Calculated properties

1. tetragonal ordered Ga0.5Al0.5P (I-42d): DFT-PBEsol highest zone-centre vibration of the computed cell 439.2 cm⁻¹
2. monoclinic Ca4 Pb1 Sn1 Te6 (C2/m): DFT-HSE06 highest zone-centre vibration of the computed cell 191.9 cm⁻¹, energy of mixing from Ca2SnTe3 and Ca2PbTe3 in the Immm structure 0.148 meV/atom
3. triclinic Cd1 H4 Mg1 O4 (P1): DFT-r2SCAN highest zone-centre vibration of the computed cell 3801 cm⁻¹, energy of mixing from H2CdO2 and H2MgO2 in the Cm structure 8.938 meV/atom
4. monoclinic Cd1 Mg2 Te3 (Cc): DFT-PBEsol highest zone-centre vibration of the computed cell 260.9 cm⁻¹
5. Co2NiMgC (P4/mmm): DFT-r2SCAN (remark: doubtful: a missing or small moment may come from starting with too little spin, or none) highest zone-centre vibration of the computed cell 761.3 cm⁻¹
6. cubic ordered Al0.75Ga0.25Sb (P-43m): DFT-PBEsol highest zone-centre vibration of the computed cell 327.4 cm⁻¹, energy of mixing from GaSb and AlSb in the F-43m structure 2.975 meV/atom
7. tetragonal Au1 Ca2 Sb1 (I4/mmm): DFT-HSE06 highest zone-centre vibration of the computed cell 196.0 cm⁻¹
8. MgZn2CdSTe3 (Pm): DFT-HSE06 highest zone-centre vibration of the computed cell 327.7 cm⁻¹, energy of mixing from MgZn3STe3 and MgCd3STe3 in the Pm structure -15.87 meV/atom
9. orthorhombic Fe1 La1 Si3 (Fmm2): PET-OMat-S (machine-learned potential) highest zone-centre vibration of the computed cell 382.2 cm⁻¹
10. WSbO4 (Pnc2): PET-OMAD-S (machine-learned potential) (remark: doubtful: it relaxed to a cell whose proportions differ from the given one's by over 8%) highest zone-centre vibration of the computed cell 745.9 cm⁻¹
11. tetragonal Cd1 Ga2 (I41/amd): PET-OMat-S (machine-learned potential) highest zone-centre vibration of the computed cell 213.3 cm⁻¹
12. orthorhombic Ag1 Cr1 O2 (Cmcm): DFT-PBEsol highest zone-centre vibration of the computed cell 635.1 cm⁻¹, largest spin moment on one atom 2.374 μB
13. Sn3Si6C (Cm): DFT-PBEsol highest zone-centre vibration of the computed cell 560.0 cm⁻¹
14. monoclinic Bi2 Sr1 Zn2 (C2/m): SevenNet-l3i5 (machine-learned potential) highest zone-centre vibration of the computed cell 121.3 cm⁻¹
15. orthorhombic H2 Li2 O1 S1 (Pmn21): PBE0 highest zone-centre vibration of the computed cell 3784 cm⁻¹, energy of mixing from LiOH and LiSH in the Ama2 structure 30.88 meV/atom
16. rhombohedral Lu1 O3 Sb1 (R3m): DFT-r2SCAN highest zone-centre vibration of the computed cell 722.4 cm⁻¹
17. monoclinic Bi1 Cs1 Li1 Rb1 (P21/m): r²SCAN+D3(BJ)-ATM highest zone-centre vibration of the computed cell 426.6 cm⁻¹
18. tetragonal Cd1 Cs2 O4 Zr1 (I-4): r²SCAN+D3(BJ) highest zone-centre vibration of the computed cell 747.0 cm⁻¹
19. monoclinic Ag1 Al2 Li1 Se3 Te1 (Cm): BEEF-vdW highest zone-centre vibration of the computed cell 379.5 cm⁻¹, energy of mixing from LiAgAl2Se4 and LiAgAl2Te4 in the I-42m structure 9.083 meV/atom
20. zincblende InBi: DFT-PBEsol highest zone-centre vibration of the computed cell 141.5 cm⁻¹, Poisson's ratio (Hill average) 0.321, longitudinal speed of sound in a polycrystal 2.792 km/s, transverse speed of sound in a polycrystal 1.433 km/s, elastic Debye temperature 142.1 K [experiment: InBi (P4/nmm): Debye temperature = 120 K (single crystal, calorimetric, adiabatic heat-pulse calorimetry)]
21. monoclinic S2 Sb2 Te1 (C2/m): rVV10 highest zone-centre vibration of the computed cell 238.8 cm⁻¹
22. monoclinic Mg3 S1 Se1 Te1 (Cm): DFT-PBEsol highest zone-centre vibration of the computed cell 327.3 cm⁻¹
23. hexagonal ordered Na0.5Li0.5O (P-6m2): DFT-PBEsol highest zone-centre vibration of the computed cell 739.2 cm⁻¹
24. triclinic Ge3 P4 Ru1 Sn1 (P1): DFT-HSE06 highest zone-centre vibration of the computed cell 409.6 cm⁻¹, energy of mixing from Ge4RuP4 and Sn4RuP4 in the P1 structure 33.99 meV/atom
25. orthorhombic GeS: rVV10 highest zone-centre vibration of the computed cell 308.5 cm⁻¹
26. RbAuSeS (Pmc21): DFT-r2SCAN highest zone-centre vibration of the computed cell 315.2 cm⁻¹, energy of mixing from RbAuS2 and RbAuSe2 in the P4/mbm structure 3.475 meV/atom
27. tetragonal Co1 Si1 Ti1 (P4/nmm): SevenNet-0 (machine-learned potential) (remark: doubtful: it relaxed to a cell whose proportions differ from the given one's by over 8%) highest zone-centre vibration of the computed cell 374.0 cm⁻¹
28. LaY5Sc2O12 (P1): DFT-HSE06 highest zone-centre vibration of the computed cell 630.7 cm⁻¹, energy of mixing from Y3ScO6 and La3ScO6 in the R-3 structure 8.384 meV/atom
29. monoclinic Al1 As2 Ga1 In2 P2 (Cm): DFT-HSE06 highest zone-centre vibration of the computed cell 422.2 cm⁻¹, energy of mixing from In3AlP2As2 and Ga3AlP2As2 in the Cm structure 21.50 meV/atom
30. monoclinic Mo1 S3 Se1 W1 (Cm): PET-OMAD-S+D3(BJ) (machine-learned potential) highest zone-centre vibration of the computed cell 450.8 cm⁻¹, energy of mixing from MoWSe4 and MoWS4 in the P-6m2 structure 0.190 meV/atom
31. tetragonal Ba1 Cu1 Ge2 Sn1 (I4mm): SevenNet-0 (machine-learned potential) highest zone-centre vibration of the computed cell 154.6 cm⁻¹, energy of mixing from BaCuSn3 and BaCuGe3 in the I4mm structure 32.13 meV/atom
32. tetragonal Ge2 Hf1 O8 Zr1 (I-4m2): DFT-r2SCAN highest zone-centre vibration of the computed cell 915.0 cm⁻¹, energy of mixing from ZrGeO4 and HfGeO4 in the I41/amd structure 0.221 meV/atom